First-principles data

Q: What does DFT (PBE) give for defect stannite zinc indium selenide?
A: The cell volume per atom is 28.4 Å³/atom.
In experiments on ZnIn2Se4 (I-4), the volume is 26.60 Å³/atom (diffraction).

Q: What does Stillinger-Weber (force field) give for HgCdSTe (P3m1) (uniaxial strain ε = +0.75% along [11-20])?
A: The cell volume per atom is 29.1 Å³/atom.

Task: estimate the rev-vdW-DF2 result for rhombohedral graphite (C) (R-3m) (started as C2/m).
Answer: cell volume per atom 8.7 Å³/atom
In the lab, it shows a volume of 8.74 Å³/atom (diffraction).

Task: estimate the vdW-DF result for diamond-cubic germanium.
Answer: cell volume per atom 26.0 Å³/atom
As measured, it has a volume of 22.64 Å³/atom (298 K, diffraction).

Task: estimate the DFT-LDA result for Al2TeSe (R3m).
Answer: cell volume per atom 27.1 Å³/atom

Task: estimate the r2SCAN meta-GGA result for NaTlTe2 (I-4m2).
Answer: cell volume per atom 32.2 Å³/atom

Task: estimate the PET-MAD-S 1.6 (machine-learned potential) result for MgZnO2 (Pmn21).
Answer: cell volume per atom 11.8 Å³/atom

Q: What does DFT (PBE) give for GeSiCSn (P3m1) (+2.4% (0001) biaxial strain)?
A: The cell volume per atom is 19.8 Å³/atom.